DFT results

Compound  Symmetry  Theory  Atomic volume [Å3/atom]  experimental value
BaRuP  P4/nmm  GGA-PBEsol  26.2  -
Ga6P2As3Sb  Pmm2  PET-OMat-S (machine-learned potential)  23.7  -
AgCd2GaO4  Aem2  GGA-PBEsol  14.8  -
TaNb11  P2/m  PET-OMat-S (machine-learned potential)  18.3  -
NiCu2Al  I-4m2  GGA-PBEsol  11.6  -
CaMg5Ga2  C2/m  r²SCAN  22.9  -
La4B2O5  C2/m  GGA-PBEsol  14.1  -
lead orthogermanate  Fddd  GGA-PBEsol  16.1  -
RhCo4  R-3m  r²SCAN  11.6  -
Y2Sc3GaN6  C2/m  HSE  12.2  -
In4PAsSb2  Amm2  HSE  30.8  -
Nb2Mo2WAl  Cm  GGA-PBEsol  16.1  -
AlIn2GaAs4  P-42m  GGA-PBEsol  25.4  -
Rb4RhO4  C2/m  HSE  21.6  -
Ag2HgSiS3Se  Cm  PET-MAD-S 1.6 (machine-learned potential)  23.2  -
CdB2  P6/mmm  r²SCAN  11.2  -
Mn2Fe4Ni  Imm2  r²SCAN  12.5  -
stishovite (SiO2)  P42/mnm  PET-OMAD-S (machine-learned potential)  7.9  volume = 7.75 Å³/atom (diffraction)
ordered GaP0.4As0.6  Imm2  r²SCAN  21.7  -
ordered Ta0.375Nb0.625  P4/mmm  MACE-MPA-0 (machine-learned potential)  18.3  -
PdSnS  Pca2_1  GGA-PBEsol  19.0  -
Mg3CdS4  P-43m  PET-OMat-S (machine-learned potential)  23.8  -
magnesium tungstate  C2/c  HSE06+D3  12.2  MgWO4 (P2/c): volume = 10.98 Å³/atom (diffraction)
CsHO  Pnma  r²SCAN  18.6  -